Calculated properties

platinum by PW91 → V/N 15.7 Å³/atom; vs observed: volume 15.08 Å³/atom (diffraction)
gallium(II) sulfide, two-dimensional crystal, parallel bilayer, S-on-S stacking by r²SCAN+D3(BJ) → interlayer binding energy Eb of the two sheets 0.171 J/m²
SnSi3 [P3m1] by PBE → calculated density 3.518 g/cm3, mean distance to the closest neighbouring atom 2.437 Å, unit-cell edge length a 4.053 Å, cell parameter along the c axis 6.735 Å, average distance from Sn to its 4 nearest neighbors 2.568 Å
monoclinic PdCuAu [P2/m], 1/1 superlattice by EAM (force field) (remark: doubtful: it relaxed to a cell whose proportions differ from the given one's by over 8%) → V/N 14.7 Å³/atom